Calculated properties

Q: What does r²SCAN give for Au at the Cu position in BaCu2Al3 (Cmcm, No. 63) (substituted fraction x = 1/8)?
A: The unit cell dimension a is 10.91 Å, the unit-cell parameter b is 8.158 Å, the cell parameter along the c axis is 5.226 Å, the mean distance between the dopant and its 8 nearest neighbours is 2.640 Å and the relative change in volume per atom is 1.639 %.

Task: estimate the r²SCAN result for Br at the S position in B3 BeS (6.25% Br doping).
Answer: unit cell dimension a 4.893 Å, mean distance between the dopant and its 4 nearest neighbours 2.407 Å and relative change in volume per atom 1.489 %

Task: estimate the HSE result for delafossite CuGaO2 (R-3m, No. 166).
Answer: unit cell dimension a 2.980 Å and cell parameter along the c axis 17.14 Å
In experiments on it, a = 2.977, c = 17.171 Å (delafossite).

Task: estimate the r2SCAN+D3(BJ) result for Hf4S3Se3Te2 (P1).
Answer: unit cell dimension a 3.753 Å, unit-cell parameter b 6.497 Å and cell parameter along the c axis 13.18 Å

Q: What does r2SCAN+D3(BJ) give for Ta2AgF12 (P-1, No. 2)?
A: The unit cell dimension a is 4.993 Å, the unit-cell parameter b is 5.446 Å, the cell parameter along the c axis is 8.834 Å, the crystallographic density Dx is 5.486 g/cm^3, the ⟨dNN⟩ is 1.925 Å and the average bond length from Ta to its 6 closest atoms is 1.922 Å.
When it is measured, a = 9.044, b = 5.596, c = 5.198 Å (diffraction, on the paper's own axes).

Q: What does GGA-PBEsol give for BaSnO3 (Imma, No. 74)?
A: The unit cell dimension a is 5.828 Å, the unit-cell parameter b is 8.237 Å and the cell parameter along the c axis is 5.838 Å.

Task: estimate the r²SCAN result for BaPtZnIn (R3m, No. 160).
Answer: unit cell dimension a 4.519 Å and cell parameter along the c axis 18.06 Å

Task: estimate the GGA-PBEsol result for ErAu4 (I4/m, No. 87).
Answer: unit cell dimension a 6.644 Å, cell parameter along the c axis 4.188 Å, crystallographic density Dx 17.16 g/cm^3, ⟨dNN⟩ 2.929 Å and minimum distance between any two atoms 2.918 Å

Q: What does r2SCAN+D3(BJ) give for LaI3 (Cmcm, No. 63)?
A: The unit cell dimension a is 4.434 Å, the unit-cell parameter b is 14.10 Å, the cell parameter along the c axis is 10.09 Å, the crystallographic density Dx is 5.469 g/cm^3, the ⟨dNN⟩ is 3.248 Å and the average spacing between neighboring layers is 7.051 Å.
As measured, it has a = 4.37 Å (powder, Debye-Scherrer X-ray diffraction, on the paper's own axes) and a density of 5.63 g/cm³.

Task: estimate the r²SCAN result for O at the N position in Ti4InGeN2 (P-6m2, No. 187) (substituted fraction x = 1/8).
Answer: unit cell dimension a 3.050 Å, cell parameter along the c axis 13.44 Å, mean distance between the dopant and its 6 nearest neighbours 2.129 Å and relative change in volume per atom 0.050 %

Task: estimate the r²SCAN result for Ge at the Al position (next to 1 N) in In3Al2N4As (Cm, No. 8) (substituted fraction x = 1/6).
Answer: unit cell dimension a 6.119 Å, unit-cell parameter b 3.533 Å, cell parameter along the c axis 14.74 Å, average distance from the dopant site to its nearest neighbor 1.892 Å and relative change in volume per atom 0.841 %

Task: estimate the r²SCAN result for Ru at the Ir position in SrLaIr2Ga2 (P-3m1, No. 164) (substituted fraction x = 1/8).
Answer: unit cell dimension a 4.274 Å, cell parameter along the c axis 8.724 Å, mean distance between the dopant and its 3 nearest neighbours 2.467 Å and relative change in volume per atom 0.016 %

Task: estimate the r²SCAN result for SrAg2Te2 (I4/mmm, No. 139).
Answer: unit cell dimension a 4.278 Å, cell parameter along the c axis 15.23 Å, crystallographic density Dx 6.657 g/cm^3, ⟨dNN⟩ 3.039 Å and minimum distance between any two atoms 2.916 Å

Task: estimate the r²SCAN result for Ge at the Ga position in CaScGa (P4/nmm, No. 129) (substituted fraction x = 1/8).
Answer: unit cell dimension a 4.731 Å, cell parameter along the c axis 7.015 Å, mean distance between the dopant and its 5 nearest neighbours 2.842 Å and relative change in volume per atom -0.444 %

Task: estimate the r²SCAN result for Y3Sc2In3N8 (Cm).
Answer: unit cell dimension a 21.69 Å, unit-cell parameter b 3.350 Å and cell parameter along the c axis 5.776 Å

Task: estimate the GGA-PBEsol result for Ta at the Sc position (next to 8 Sc and 4 Y) in Y2Sc3 (I4/mmm, No. 139) (substituted fraction x = 1/15).
Answer: unit cell dimension a 3.344 Å, cell parameter along the c axis 23.20 Å, mean distance between the dopant and its 12 nearest neighbours 3.188 Å and relative change in volume per atom -1.725 %

Q: What does r²SCAN give for Ga (Cmcm, No. 63)?
A: The unit cell dimension a is 2.787 Å, the unit-cell parameter b is 7.905 Å, the cell parameter along the c axis is 3.286 Å, the crystallographic density Dx is 6.396 g/cm^3, the ⟨dNN⟩ is 2.692 Å and the minimum distance between any two atoms is 2.692 Å.
In the lab, it shows a = 2.9, b = 8.13, c = 3.17 Å (257 K, diffraction, on the paper's own axes). In the lab, Ga (orthorhombic, Cmce) shows a density of 5.904 g/cm³ (302.8 K, solid).

Task: estimate the r²SCAN result for Ta4WMn5 (P4/mmm, No. 123).
Answer: unit cell dimension a 3.031 Å, cell parameter along the c axis 15.16 Å, crystallographic density Dx 14.09 g/cm^3, ⟨dNN⟩ 2.612 Å and minimum distance between any two atoms 2.592 Å

Task: estimate the r²SCAN result for LaNbSi3 (P63/mmc, No. 194).
Answer: unit cell dimension a 6.223 Å and cell parameter along the c axis 5.831 Å

Q: What does r²SCAN give for W2MoSiC4 (P3m1)?
A: The unit cell dimension a is 3.129 Å, the cell parameter along the c axis is 11.44 Å, the crystallographic density Dx is 9.243 g/cm^3, the ⟨dNN⟩ is 1.962 Å and the minimum distance between any two atoms is 1.880 Å.

Task: estimate the r²SCAN result for S at the P position in Y2Pd6P3 (P31m, No. 157) (substituted fraction x = 1/9).
Answer: unit cell dimension a 7.263 Å, cell parameter along the c axis 4.094 Å, mean distance between the dopant and its 5 nearest neighbours 2.574 Å and relative change in volume per atom 0.404 %

Q: What does r²SCAN give for As at the S position (site 2 of 2) in MgCu2SiS3Se (Cm, No. 8) (substituted fraction x = 1/12)?
A: The unit cell dimension a is 7.724 Å, the unit-cell parameter b is 7.776 Å, the cell parameter along the c axis is 6.468 Å, the mean distance between the dopant and its 4 nearest neighbours is 2.381 Å and the relative change in volume per atom is 1.167 %.

Q: What does r²SCAN give for Nb3W2Mo4 (P-3m1)?
A: The unit cell dimension a is 4.512 Å, the cell parameter along the c axis is 8.346 Å, the crystallographic density Dx is 11.62 g/cm^3, the ⟨dNN⟩ is 2.745 Å and the minimum distance between any two atoms is 2.741 Å.

Task: estimate the HSE result for LiSr2Fe2N3 (C2/c, No. 15).
Answer: unit cell dimension a 6.624 Å, unit-cell parameter b 11.46 Å and cell parameter along the c axis 6.610 Å